First-principles data

tetragonal CdMgSiS4 (#82) by HSEsol → computed E_gap 3.60 eV
K2CuNbSe4 (Fddd) by HSE → computed E_gap 1.95 eV
cubic intermetallic Y4Pt7Al6 (#229) by GGA-PBE → computed E_gap 0.00 eV
tetragonal strontium calcium bismuth nitride (SrCa2BiN) (#123) by r²SCAN → computed E_gap 0.51 eV
Na4SiSe4 (I-42m) by r²SCAN → computed E_gap 2.53 eV
orthorhombic Ta3Fr2O5Cl7 (#38), spin polarisation off by rev-vdW-DF2 → computed E_gap 2.68 eV
cubic Ra2TlSbO6 (#225) by r²SCAN → computed E_gap 0.00 eV
orthorhombic LuB2O4F (#38) by HSE → computed E_gap 6.63 eV
rhombohedral Eu2C6HS (#160) by r²SCAN → computed E_gap 0.00 eV
tetragonal silver mercury tin selenide (Ag2HgSnSe4) (#82) by HSE → computed E_gap 0.53 eV
tetragonal cesium sodium tin arsenide (CsNaSnAs2) (#119) by HSE → computed E_gap 0.41 eV
trigonal Li5Te2Br (#156) by HSEsol → computed E_gap 3.22 eV
orthorhombic tantalum ruthenium phosphide (TaRuP) (#62) by HSE → computed E_gap 0.00 eV
monoclinic FeS2O6F2 (#5) by B3LYP → computed E_gap 3.94 eV
monoclinic RbAlSe2O8 (#12) by DD-r2SCANH with spin-orbit coupling → computed E_gap 8.51 eV
tetragonal lanthanum actinium gold antimonide (La2AcAu3Sb4) (#122) by HSE → computed E_gap 0.86 eV
monoclinic antimony phosphate (#11) by r²SCAN → computed E_gap 4.68 eV
KCr5Se8 (P2/m) by r²SCAN → computed E_gap 0.05 eV
monoclinic Al2CdSeS3 (#7), start: r²SCAN by GW (G0W0@r2SCAN) → computed E_gap 4.37 eV
tetragonal barium iridium oxide (Ba2IrO4) (#139) by HSE06+D3 → computed E_gap 0.00 eV; vs lab value: Ba2IrO4 (I4/mmm): band gap 0.11 eV (film, 295 K, optical absorption edge)
monoclinic rubidium cobalt oxide (RbCoO2) (#5) by r2SCAN+U → computed E_gap 1.56 eV
rhombohedral holmium scandium sulfide (Ho3ScS6) (#146) by HSE (remark: 4f levels left out) → computed E_gap 3.10 eV
tetragonal intermetallic LuTaIr2 (#139), spin polarisation off by r²SCAN → computed E_gap 0.00 eV
tetragonal lithium silver niobium selenide (LiAg2NbSe4) (#111) by HSE → computed E_gap 1.95 eV
hexagonal lithium sulfide (#189) by HSE → computed E_gap 3.94 eV
monoclinic TaInS3I (#7) by r2SCAN+rVV10 → computed E_gap 0.00 eV
NpPtSn (F-43m) by r2SCAN+rVV10 → computed E_gap 0.00 eV
hexagonal barium palladium phosphide (BaPdP) (#194) by r²SCAN → computed E_gap 0.00 eV
perovskite KVF3 (Pm-3m) by r²SCAN → computed E_gap 2.27 eV
monoclinic Be2BP2 (#10) by r²SCAN → computed E_gap 0.75 eV
monoclinic ZnNa2GeO4 (#7) by r²SCAN → computed E_gap 3.31 eV
tetragonal rubidium zirconium fluoride (Rb3ZrF7) (#127) by r²SCAN → computed E_gap 5.57 eV